We ran RPBE on Nb4TaN5 (P-6m2) and found that its calculated VBM–CBM gap is 0.00 eV.
As measured, Au (Fm-3m) has a shear modulus of 27.6 GPa (polycrystal, wire, torsional vibration), a Young's modulus of 80 GPa, a C11 of 186 GPa (fcc) and a C12 of 163 GPa (fcc, 298 K). We ran PBE+D3(BJ) on face-centered cubic Au and found that its average DOS within approximately ±0.2 eV of the Fermi level is 0.283 states/eV per atom, its ⟨v<sub>F</sub>⟩ is 13.44 10⁵ m/s, its shear modulus (VRH average) is 25.29 GPa, its isotropic Young's modulus in the Voigt–Reuss–Hill (VRH) scheme is 72.17 GPa, its elastic tensor component C<sub>11</sub> is 183.0 GPa and its elastic tensor component C<sub>12</sub> is 155.2 GPa.
When HfVNiSi<sub>4</sub> (Cmcm) is calculated with PBE, the cell parameter a is 3.580 Å, the b-axis length is 31.00 Å and the lattice constant c is 3.587 Å.
We ran PBE on WMo (Cmmm) and found that its average DOS within approximately ±0.2 eV of the Fermi level is 0.535 states/eV per atom.
When Ti5NiSnGe (Amm2) is calculated with PBE, the average DOS within approximately ±0.2 eV of the Fermi level is 1.061 states/eV per atom.
When NiFe (P4/mmm) is measured, the volume is 11.49 Å³/atom (diffraction). When NiFe (R-3m) is calculated with PBEsol, the average volume per atom is 10.8 Å³ per atom.
When Ge2SnN4 (R3m) is calculated with PBEsol, the average volume per atom is 11.1 Å³ per atom.
When Be<sub>2</sub>MgZn<sub>2</sub>O<sub>5</sub> (Cm) (+3% biaxial strain parallel to (001), zero out-of-plane strain) is calculated with PBEsol, the electron effective mass m* is 0.33 m₀.